Computed values

Compound  Symmetry  System  Theory  Remark  Result  lab value
Co4KO7Sb  Cmc2_1  -  PBE+U  -  formation enthalpy -1.59 eV atom⁻¹  -
hafnium tungsten titanium oxide HfW2TiO8  Pmmm  -  PET-OMat-S (machine-learned potential)  doubtful: it relaxed to a cell whose proportions differ from the given one's by over 8%  lowest zone-center optical phonon frequency (negative if imaginary) -318.8 cm^-1  -
CuH12N2O6Sn  P-1  -3% biaxial strain in the (100) plane  rev-vdW-DF2  -  net magnetization 0.05 Bohr magnetons per atom  -
O4SiZr  I4_1md  -  LDA  -  mean atomic volume 10.1 Å³ per atom  O4SiZr (I41/amd): volume = 10.91 Å³/atom (diffraction)
cadmium sulfide CdS  P6_3/mmc  +2% uniaxial strain along [11-20], other dimensions held  HSE06@PBE  -  calculated energy gap 1.53 eV  unstrained CdS (P63mc): band gap = 2.4 eV (bulk)
Cu3SeTe2  P-6m2  -  PBEsol  -  theoretical density 6.394 g/cc; average nearest-neighbor distance ⟨dNN⟩ 2.464 angstrom; cell parameter a 4.178 angstrom; cell parameter along the c axis 18.03 angstrom; d_avg (Te site to first-shell neighbours) 2.507 angstrom  -
SeS2  C2  C2 order with 33% unlike pairs  LDA  -  E − E(C2 order, 67% unlike pairs) -8.013 meV/atom  -
intermetallic Fe2PtNi  P2/m  -  PBE  -  formation enthalpy -0.08 eV atom⁻¹  -
SSeW  -  two-dimensional structure  r2SCAN  -  E_vac − E_CBM 3.68 eV  -
BrCrS  -  two-dimensional structure, -1.2% uniaxial strain in its plane, at right angles to a shortest lattice vector  WC  -  net magnetization 1.00 Bohr magnetons per atom  -
tungsten titanium oxide WTiO4  Pmn2_1  +1.2% shear strain between [010] and [001]  r2SCAN  doubtful: the average over energy may be far from the value at the Fermi level itself, and can even change the other way  DOS within ~0.4 eV of EF 0.404 states/eV per atom  -
CGe3Sn4  P-43m  -  PBE  -  mean atomic volume 26.2 Å³ per atom  -
C2I2SrZr  Cm  +2.4% biaxial strain in the (001) plane  PBE+D3(BJ)  -  mean atomic volume 25.1 Å³ per atom  -
lithium indium bismuth chloride LiInBiCl  P-6m2  -  PET-MAD-S 1.6 (machine-learned potential)  -  mean atomic volume 32.9 Å³ per atom  -
alpha-cristobalite SiO2  P41212  +2.25% shear strain between [110] and [001]  MACE-MPA-0+D3(BJ) (machine-learned potential)  without LO-TO splitting  top zone-centre optical mode 1146 cm^-1  unstrained SiO2 (P41212): highest zone-centre phonon = 1196 cm⁻¹ (powder, infrared spectroscopy)
yttrium gallium aluminum nitride Y3Ga2Al3N8  Pm  on the lattice of In3Ga2Al3N8  SCAN  doubtful: the cell isn't fully relaxed  calculated direct band gap 2.861 eV  -
MoS2Se2W  P3m1  +3% biaxial strain in the (0001) plane  PBE+D3(BJ)  -  cell parameter a 3.311 angstrom; cell parameter along the c axis 12.31 angstrom; theoretical density 7.133 g/cc; average nearest-neighbor distance ⟨dNN⟩ 2.470 angstrom; smallest first-neighbour distance of tungsten 2.434 angstrom; distance from W to its farthest first-shell neighbor 2.549 angstrom  -
silver cobalt aluminum oxide AgCo2AlO4  C2/m  -  PBEsol  -  calculated energy gap 0.00 eV  -
FeH2InSe4  Pm  -  LDA  -  DOS within ~0.4 eV of EF 0.422 states/eV per atom  -
titanium tantalum oxide TiTaO4  Cmc2_1  at 5 GPa  PBEsol  -  mean atomic volume 11.3 Å³ per atom  -
ordered MoS0.5Se1.5  -  two-dimensional structure, +2.25% biaxial strain in its plane  Stillinger-Weber (force field)  -  lowest zone-center optical phonon frequency (negative if imaginary) 122.8 cm^-1  -
indium gold oxide InAuO  Cmme  at 9 GPa  PBE+D3  -  DOS within ~0.2 eV of EF 0.122 states/eV per atom  -
cesium praseodymium vanadium oxide CsPrV2O7  Pmc2_1  -  PBE+U  -  mean atomic volume 14.4 Å³ per atom  -
ordered Sc0.5In0.5N  R-3m  -  PBE  -  low-frequency dielectric constant 49.9  -
InSe4Ta4Te4  F-43m  -  PBEsol  doubtful  DOS within ~0.4 eV of EF 0.414 states/eV per atom  -
ordered Hf0.8Zr0.2N  R-3m  -1.5% biaxial strain in the (0001) plane, other dimensions held  PBEsol  -  DOS within ~0.2 eV of EF 0.306 states/eV per atom; strain-induced change in total energy 11.12 meV/atom; direction-averaged in-plane stress σip (positive for tension) -10.56 GPa  -
LaLuO2S  P3m1  -  PBE  without LO-TO splitting  top zone-centre optical mode 673 cm^-1  -
As2Te3  C2/m  -  revPBE+D3(BJ)  without LO-TO splitting  top zone-centre optical mode 195 cm^-1  highest zone-centre phonon = 200 cm⁻¹ (alpha, monoclinic, powder, 300 K, Raman spectroscopy)
tungsten vanadium silicide WVSi4  P4/mmm  -  PBEsol  -  theoretical density 7.382 g/cc; average nearest-neighbor distance ⟨dNN⟩ 2.546 angstrom; cell parameter a 3.164 angstrom; cell parameter along the c axis 7.798 angstrom; mean V-site bond distance (CN = 10) 2.561 angstrom  -
Sr3NbTi2O9  P4/mmm  -4.5% biaxial strain in the (001) plane, other dimensions held  PBE  -  average nearest-neighbor distance ⟨dNN⟩ 2.073 angstrom; smallest first-neighbour distance of niobium 1.904 angstrom; distance from Nb to its farthest first-shell neighbor 2.010 angstrom  -
BaTiO3  Amm2  -  r2SCAN  -  calculated energy gap 2.66 eV  BaTiO3 (tetragonal, P4mm): band gap = 3.3 eV
tungsten cobalt carbide W2CoC2  P4/mbm  -  PBE  -  maximum local spin moment 0.000 μ_B  -